C4H6ClN3Zn (P21/c): theory against experiment

Volume: calculated: r2SCAN+rVV10 10.88 Å³/atom | measured: 11.45 Å³/atom (293 K, diffraction)